Simulation summary

[r²SCAN] Ag8Al7WO16 (silver aluminum tungsten oxide) (P-3m1): formation energy = -2.00 eV/atom
[r²SCAN] K2AgTaS4 (potassium silver tantalum sulfide) (Fddd): electronic permittivity by r2SCAN = 4.03
[PBEsol] SrPdIn (Pnma): shear modulus = 25 GPa, Young's modulus = 65 GPa
[r²SCAN] Y-Mg-Al compound YMgAl (P-62m): calculated band gap = 0.00 eV
[r²SCAN] NiGa15Si16O48 (P31m), (0001) surface: surface energy = 1.04 J/m2
[HSE06] Sr3Zr2O7 (strontium zirconium oxide) (I4/mmm): magnetic moment = 0.00 μB/atom
[r²SCAN] AgTe3 (Im-3m), (100) surface: adsorption energy of whole H2O in r2SCAN = -0.28 eV
[r²SCAN] PbLa3I3 (lead lanthanum iodide) (I4_132): volume = 39.8 Å³/atom [experiment: volume = 37.55 Å³/atom (293 K, diffraction)]
[r²SCAN] (211) fluorite-type radium difluoride surface: surface energy = 0.49 J/m2
[r²SCAN] HfW2O8 (C2/c): shear modulus = 47 GPa, Young's modulus = 123 GPa
[r2SCAN+rVV10] CrTeSe4 (P2/m): density = 5.73 g/cm³, energy above competing phases = 13 meV/atom, cohesive energy = 3.18 eV/atom, states at Fermi level = 0.27 per eV per atom
[r²SCAN] Zn2GeSiSb4 (I-4): density = 5.34 g/cm³, energy above competing phases = 31 meV/atom, cohesive energy = 2.75 eV/atom
[r²SCAN] C4OTi5 (R-3m): formation energy = -1.37 eV/atom
[r²SCAN] (131) C49 titanium disilicide surface: adsorption energy of whole CH4 in r2SCAN = -0.15 eV
[r²SCAN] Hf-Ir-Zn compound HfIrZn (Pnma): volume = 16.7 Å³/atom
[r²SCAN] Sc11Ga20RuO48 (F222): shear modulus = 85 GPa, Young's modulus = 220 GPa
[r²SCAN] Ta4NbC4 (tantalum niobium carbide) (I4/m), dilute solid solution of selenium: heat of solution of Se = 2.97 eV, heat of solution of Se at saturation = 4.29 eV, change of volume by one atom of Se = 13.4 Å³
[RPBE] Ba-Pd-Zn compound Ba3Pd2Zn (Pnma), (101)-oriented surface (remark: relaxed again to a volume 8% larger than its try's): adsorption energy of H by RPBE = -0.33 eV
[DD-r2SCANH with spin-orbit coupling] BaGe2P2 (P4_2mc): excess of the least direct gap over the band gap by DD-r2SCANH = 0.12 eV
[r²SCAN] B2 RhY (Pm-3m): volume = 20.0 Å³/atom [experiment: volume = 19.77 Å³/atom (diffraction)]
[r2SCAN+rVV10] CsNaTe (cesium sodium telluride) (P4/nmm), (100)-oriented surface: semilocal ionisation energy = 3.97 eV, semilocal electron affinity = 1.24 eV
[r2SCAN+rVV10] Ba3P4 (barium phosphide) (Fdd2): shear modulus = 21 GPa, Young's modulus = 54 GPa
[LDA] HfTa3C2 (hafnium tantalum carbide) (P-3m1): bulk modulus = 239 GPa
[HSE06] Ga4SnSb2Te (I-42m): calculated band gap = 0.77 eV
[revTPSS] Sr2Pd6Ge (strontium palladium germanide) (C2/m): density = 8.77 g/cm³, states at Fermi level = 0.27 per eV per atom
[r²SCAN] Ba-Mg-Al compound Ba2Mg15Al2 (R-3m), (02-21)-oriented surface: surface energy = 0.76 J/m2
[HSE06] Sm2O2Te (I4/mmm) (remark: 4f levels left out): calculated least direct gap = 2.99 eV, calculated band gap with spin-orbit coupling = 2.03 eV
[r2SCAN+rVV10] NbAlB4 (niobium aluminum boride) (P6/mmm): volume = 8.8 Å³/atom
[r²SCAN] barium sulphite (P2_1/m): magnetic moment = 0.00 μB/atom
[r²SCAN] In7V8ReO32 (C2/m): volume = 13.4 Å³/atom
[r2SCAN+rVV10] Zn3In2S6 (zinc indium sulfide) (P3m1): energy of a vacancy of S in a face = 0.91 eV
[r²SCAN] K2PdC2 (potassium palladium carbide) (P-3m1), (11-20)-oriented surface: surface energy = 0.40 J/m2